wolframite-type scandium niobate (space group P2/c), (001) surface plane, slab thickness = 10.1 Å; GGA-PBEsol; specific surface energy 1.3 J m-2
alpha-titanium trichloride; PET-OMat-S (machine-learned potential) (remark: doubtful: it includes the strain energy of another functional's geometry); formation energy per atom -1.8 eV atom⁻¹ [experimental value: formation enthalpy -172.5 kcal/mol (BiI3 type, 298 K)]
GeSi9C4 (space group Cm), V_C× (site 4 of 4), simulation box of 42 atoms; r²SCAN; average DOS within approximately ±0.4 eV of the Fermi level 0.161 states/eV per atom
rhombohedral bismuth ferrite, V_Fe×, simulation box of 30 atoms; r²SCAN (remark: doubtful: the moment doesn't fit the electron count, so bands are partly filled on this k-mesh); net μ_spin per cell 1.31 μB; largest atomic spin magnetic moment 3.787 μB
BaZrTe6 (space group Amm2), two-dimensional crystal, thickness 1 layer; PBE+D3(BJ); mean nearest-neighbour (NN) spacing 3.094 Å; vertical height h between the lowest and highest atoms 9.523 Å; a-axis length 4.335 Å
cubic perovskite rubidium magnesium fluoride, V_Mg×, simulation box of 40 atoms; GGA-PBEsol; net μ_spin per cell 2 μB; largest atomic spin magnetic moment 0.192 μB
PbSiGe2 (space group R3m); LDA (remark: doubtful: it includes the strain energy of another functional's geometry); formation energy per atom 0.3 eV atom⁻¹
Na6I5Cl (space group C2/m); SevenNet-0 (machine-learned potential); volume per atom 32 A^3/atom
Heusler Co2FeSi; GGA-PBEsol; largest atomic spin magnetic moment 2.697 μB [experimental value: ordered moment 2.6 μB (L2_1 full Heusler, for Fe, 300 K, XMCD at L2)]
CaCN2 (space group R-3m), neutral Ca vacancy, 32-atom cell; RPBE (remark: doubtful: the moment doesn't fit the electron count, so bands are partly filled on this k-mesh); net μ_spin per cell 1.44 μB; largest atomic spin magnetic moment 0.056 μB
antifluorite Mg2Sn (space group Fm-3m), (111) surface, 7.9 Å film; r²SCAN; specific surface energy 0.5 J m-2
magnesium plumbide, slab model of the (110) surface, ~10 Å thick, outermost Pb replaced by Si; GGA-PBE; mean nearest-neighbour (NN) spacing 2.793 Å; vertical height h between the lowest and highest atoms 6.831 Å; minimum distance d_min from a substitution site to any atom in the rest of the slab 2.719 Å
cobalt aluminide, slab model of the (100) surface, ca. 8 Å thick, in the ordered crystal's own setting, outermost Al sites occupied by Si; GGA-PBE; magnetization M 0.3 μB/atom
Pb3S2Se (space group Imm2); GGA-PBE; harmonic mean of the directional hole effective masses 0.154 m₀
Mn2Fe2Co (space group C2/m); optB86b-vdW; magnetization M 1.6 μB/atom
manganosite (manganese(II) oxide), (001) surface plane, slab thickness = 10.8 Å; GGA-PBEsol (remark: not the ground state); mean nearest-neighbour (NN) spacing 2.170 Å; distance between the top and bottom atomic planes of the slab 8.931 Å; min. internuclear distance 2.170 Å